DFT results

crystal	space group	case	method	result	experiment
niobium pentoxide	P2/m, monoclinic	-1% [010] uniaxial strain	r²SCAN	unit cell dimension a 3.848 Å; cell parameter along the b axis 3.814 Å; unit-cell parameter c 6.747 Å; mass density 4.595 g/cc; avg. NN distance r_NN 1.911 Å; minimum first-shell distance around O 1.901 Å	Nb2O5 (P2/m): a = 21.08, b = 3.83, c = 19.33 Å (298 K, powder X-ray diffraction, on the paper's own axes); unstrained Nb2O5 (H-Nb2O5, P2/m): density = 4.55 g/cm³
FeMg2Mo2O8	Cmce, orthorhombic	-	PBE+U	atomic volume 12.3 Å3/atom	-
titanium orthosilicate	F-43m, cubic	+1.5% isotropic strain within the (001) plane	rigid-ion Morse (force field)	atomic volume 20.2 Å3/atom	-
ordered Ga0.5Al0.5Sb	Pm, monoclinic	+1.6% [010] uniaxial strain	CHGNet 0.3.0 (machine-learned potential)	E(ε) − E(0) 0.282 meV per atom; tension-positive uniaxial stress 0.187 GPa	-